| formula | space group | system | method | remark | bulk modulus B [GPa] | experiment |
|---|---|---|---|---|---|---|
| Fe | Fm-3m | - | PBE | doubtful | 285 | Fe (bcc, Im-3m): bulk modulus = 160 GPa |
| ordered Si0.5Ge0.5 | Imm2 | - | GFN1-xTB (tight binding) | - | 77 | - |
| ordered Cd0.5Hg0.5Te | P3m1 | - | r2SCAN+D3(BJ) | - | 42 | - |
| C5Si | P-3m1 | - | PET-MAD-S 1.6 (machine-learned potential) | - | 343 | - |
| ordered PbS0.25Se0.75 | Pmmm | - | PBE | - | 48 | - |
| rock-salt PbS | - | - | vdW-DF-cx | - | 58 | bulk modulus = 62.2 GPa (300 K) |
| Li3AgB4C4 | P2/m | - | PET-MAD-S 1.6 (machine-learned potential) | - | 149 | - |
| Mg3GaAs | Pm-3m | - | PET-MAD-S 1.6 (machine-learned potential) | - | 38 | - |
| TaMoC2 | P4/mmm | - | r²SCAN | - | 340 | - |
| NbN | I4_1md | - | MACE-MPA-0+D3(BJ) (machine-learned potential) | - | 399 | NbN (hexagonal epsilon-NbN, P63/mmc): bulk modulus = 373.3 GPa (ceramic, 300 K, ultrasonic interferometry) |
| MgCu2-type ZrZn2 | - | - | PBEsol | - | 119 | - |
| Pb2ScNbO6 | Amm2 | - | MACE-MPA-0 (machine-learned potential) | - | 93 | - |
| W2Rh2C | R-3m | - | PET-OMAD-S (machine-learned potential) | - | 286 | - |
| ordered YIn0.5Ga2.5 | I4/mmm | using the Y2Al5In cell parameters | MACE-MPA-0 (machine-learned potential) | - | 66 | - |
| CSi5N8 | I-4 | - | PET-OMat-S+D3(BJ) (machine-learned potential) | - | 274 | - |
| Pd | Fm-3m | - | PBE | - | 169 | bulk modulus = 184 GPa (fcc) |
| W3CrFe8 | P3m1 | - | SevenNet-0 (machine-learned potential) | - | 258 | - |
| fcc Co | - | - | LDA | - | 264 | bulk modulus = 187 GPa (fcc) |
| ordered AlP0.5As0.5 | R3m | - | RPBE | - | 71 | - |
| Al6PAs2Sb3 | Pm | - | PET-MAD-S 1.6 (machine-learned potential) | - | 60 | - |
| K3Cl2I | P-6m2 | - | MACE-MPA-0 (machine-learned potential) | - | 17 | - |
| YGa2 | P6/mmm | - | MACE-MPA-0 (machine-learned potential) | - | 74 | - |
| δ-AuSn | P6_3/mmc | - | PET-OMat-S (machine-learned potential) | - | 67 | - |
| LuAg | Pm-3m | - | WC | - | 94 | - |
| In2Ga2AlSb5 | R3m | - | MACE-MPA-0+D3(BJ) (machine-learned potential) | - | 50 | - |
| LuScCl6 | R3 | - | PET-OMat-S+D3(BJ) (machine-learned potential) | - | 15 | - |
| ZnSiN2 | R3m | - | PBEsol | - | 185 | - |
| CuAsTe2 | P-4m2 | - | PET-OMat-S (machine-learned potential) | - | 37 | - |
| RuRhAl2 | P4/mmm | - | PET-OMat-S (machine-learned potential) | - | 195 | - |
| CuAu-ordered InGaP2 | P-4m2 | - | GFN1-xTB (tight binding) | - | 72 | - |
| K6Cl5Br | Cmmm | - | PET-OMAD-S (machine-learned potential) | - | 21 | - |
| CsLiTa2O6 | Pmm2 | - | SevenNet-0 (machine-learned potential) | - | 34 | - |